DFT results

Ge1 Sn1 V2 (No. 25)
functional: HISS
atomic volume: 18.8 Å³/atom

titanium molybdenum boride (TiMo3B4) (No. 25)
functional: r2SCAN meta-GGA
atomic volume: 10.3 Å³/atom

indium gallium phosphide (In3Ga4P7) (No. 160), with the lattice vectors of In3Ga4As7
functional: HSE06 hybrid DFT
computed energy gap: 0.98 eV

Ni5PtCu4Ga2 (C2/m)
functional: r2SCAN meta-GGA
atomic volume: 11.7 Å³/atom

MgZr4Ag (P4/mmm)
functional: BEEF-vdW
atomic volume: 22.5 Å³/atom

Li2 Se3 Si1 (No. 9)
functional: AM05
average electron effective mass: 0.37 m_0

Hg3Zn5S7Se (P3m1)
functional: HLE16
computed energy gap: 1.52 eV

Br1 Cl1 Cs2 I2 Mg1 (No. 71)
functional: r2SCAN+D4
remark: doubtful
orientationally averaged effective hole mass (harmonic average): 1.219 m_0

As1 La2 Te1 (No. 166), biaxially strained by +1% in the (11-20) plane
functional: r2SCAN meta-GGA
atomic volume: 32.4 Å³/atom

Cu1 Ge2 Si1 Sr1 (No. 107)
functional: r2SCAN meta-GGA
formation energy: -0.33 eV atom⁻¹

intermetallic IrCu8 (No. 139)
functional: HSE06 hybrid DFT
computed energy gap: 0.00 eV

beta-W-type Nb3In, 12 GPa
functional: DFT (PBEsol)
atomic volume: 17.1 Å³/atom
measured: Nb3In (Pm-3n) at ambient pressure: volume = 18.64 Å³/atom (diffraction)

strontium indium gallium silicide (Sr4InGa5Si2) (No. 44), with the lattice vectors of Ba4InGa5Si2
functional: r2SCAN meta-GGA
computed energy gap: 0.00 eV

In2 Sb1 Te1 (No. 123)
functional: DFT (PBEsol)
remark: without LO-TO splitting
highest phonon wavenumber at q = 0 (without LO–TO splitting): 139 cm-1

ScNi2Si2 (I4/mmm)
functional: HISS
average DOS within approximately ±0.2 eV of the Fermi level: 0.402 states/eV per atom

intermetallic MgTiIrZn (No. 216)
functional: r2SCAN meta-GGA
remark: without LO-TO splitting
highest phonon wavenumber at q = 0 (without LO–TO splitting): 317 cm-1

Ga1 In3 S2 Se2 (No. 8), 6 GPa
functional: HSE06+D3(BJ)
lowest q = 0 optical phonon frequency ν_opt (minus sign if imaginary): 51.82 cm-1

barium scandium gold oxide (Ba2ScAuO4) (No. 123), with the lattice vectors of Ba2ScAgO4
functional: r2SCAN0
computed minimum direct energy gap: 4.094 eV

Al2 C1 S1 (No. 122)
functional: DD-r2SCANH
computed energy gap: 2.99 eV

Rb4AuBr2Cl (P2/m)
functional: r2SCAN meta-GGA
remark: without LO-TO splitting
highest phonon wavenumber at q = 0 (without LO–TO splitting): 110 cm-1

CuAg (Pmmn)
functional: DFT (PBEsol)
bulk modulus: 136 GPa

nickel germanide (Ni5Ge) (No. 65)
functional: DFT (PBEsol)
formation energy: -0.20 eV atom⁻¹

intermetallic CuAl (No. 38)
functional: HSE06 hybrid DFT
formation energy: -0.05 eV atom⁻¹
measured: CuAl (C2/m): formation enthalpy = -9.8 kcal/mol (298 K)

beryllium magnesium sulfide (BeMg3S4) (No. 215)
functional: r2SCAN+D4
average electron effective mass: 0.53 m_0

Pb3 Se2 Sn2 Te3 (No. 160), uniaxial strain ε = -0.8% along [1-100]
functional: DFT (PBEsol)
lowest q = 0 optical phonon frequency ν_opt (minus sign if imaginary): 34.13 cm-1

B4 Bi1 P1 Sb2 (No. 160)
functional: HSE06 hybrid DFT
remark: without LO-TO splitting
highest phonon wavenumber at q = 0 (without LO–TO splitting): 757 cm-1

hcp Hf (P63/mmc)
functional: TPSS
average DOS within approximately ±0.2 eV of the Fermi level: 0.785 states/eV per atom
⟨v_F⟩: 4.021 10⁵ m/s
ħω_p (directional average): 4.221 eV
Drude ħω_p (ab-plane component): 4.131 eV
free-carrier plasma energy in the c direction: 4.394 eV
direction-averaged ρλ: 13.71 10⁻¹⁶ Ω m²

Ga8 N5 P3 (No. 156)
functional: HSE06 hybrid DFT
atomic volume: 14.4 Å³/atom

tungsten molybdenum oxide (WMoO6) (No. 160)
functional: DFT (PBEsol)
atomic volume: 14.0 Å³/atom

As1 Cu1 Ge2 Sb2 (No. 8)
functional: optB88-vdW
average DOS within approximately ±0.4 eV of the Fermi level: 0.148 states/eV per atom

SrIrZn (P-6m2)
functional: AM05
average DOS within approximately ±0.2 eV of the Fermi level: 0.358 states/eV per atom
⟨v_F⟩: 6.322 10⁵ m/s

intermetallic Ti6HfNb2In3 (No. 65), biaxially strained by +1.2% in the (001) plane
functional: DFT-LDA
average DOS within approximately ±0.4 eV of the Fermi level: 1.245 states/eV per atom